First-principles data

orthorhombic ordered In$_{0.8}$Al$_{0.2}$Sb$_{0.8}$As$_{0.2}$ [Imm2] by HSE06 hybrid DFT -> V/N 32.4 Å³ per atom
rhombohedral Na$_5$Sn$_2$ [R$\bar{3}$m] by DFT (PBEsol) -> V/N 26.8 Å³ per atom
trigonal La$_3$In$_2$Ge [P$\bar{3}$m1] by MACE-MPA-0 (machine-learned potential) -> V/N 29.2 Å³ per atom
tetragonal La$_4$Ag$_2$O [I4/mmm] by HSE12s -> V/N 27.9 Å³ per atom
Ba4CaTe5 [I4/mmm] by rev-vdW-DF2 -> V/N 41.4 Å³ per atom
tetragonal CdSn$_3$Te$_4$ [P4/mmm] by r2SCAN meta-GGA -> V/N 31.2 Å³ per atom
SrCa2Te2Se [C2/m] by HSE06 hybrid DFT -> V/N 31.9 Å³ per atom
tetragonal NaHS [I4/m] by r2SCAN meta-GGA -> V/N 17.4 Å³ per atom
monoclinic Ba$_2$LaNbO$_6$ [C2/m], uniaxial strain ε = -1% along [100] by r2SCAN meta-GGA -> V/N 16.1 Å³ per atom [measured: unstrained Ba2LaNbO6 (C2/m): volume 16.10 Å³/atom (diffraction)]
monoclinic ordered AuAlS$_{0.5}$Se$_{1.5}$ [C2] by DFT (PBEsol) -> V/N 22.4 Å³ per atom
tetragonal ordered Mg$_{0.8}$Cd$_{0.2}$Te [I$\bar{4}$m2] by DFT-LDA -> V/N 32.4 Å³ per atom
Hf3InN4 [Pm-3m] by DFT-LDA -> V/N 11.4 Å³ per atom
orthorhombic ordered GaP$_{0.5}$As$_{0.25}$Sb$_{0.25}$ [Pmm2] by DFT (PBEsol) -> V/N 22.7 Å³ per atom
trigonal SrGeSO$_6$ [P312] by PBEsol+D3(BJ) -> V/N 11.6 Å³ per atom
calcium hexafluorosilicate [Fm-3m, #225] by vdW-DF-cx -> V/N 15.6 Å³ per atom
rhombohedral Pb$_3$SnSe$_4$ [R$\bar{3}$m] by PET-OMAD-S (machine-learned potential) -> V/N 27.9 Å³ per atom